First-principles data

At the r²SCAN level, a neutral K vacancy in KNa2AuO2 (Pnnm) (24-atom cell) shows a largest spin moment on one atom of 0.134 μB.
At the HSE06@PBE level, a sheet of Janus SnSSe (P3m1) (3 layers) shows a calculated band gap of 1.26 eV. In experiments on SnSSe (alloy, P-3m1), the band gap is 1.59 eV (nanostructure, diffuse reflectance).
According to PBE, the (010) surface of In2GaAlP4 (Cm) (10.0 Å film) (remark: doubtful: it includes the strain energy of another functional's geometry) has a surface energy of 0.59 J/m².
According to PBEsol, a nanosheet of Se1 Te3 Zr2 has an energy of formation of -0.96 eV per atom.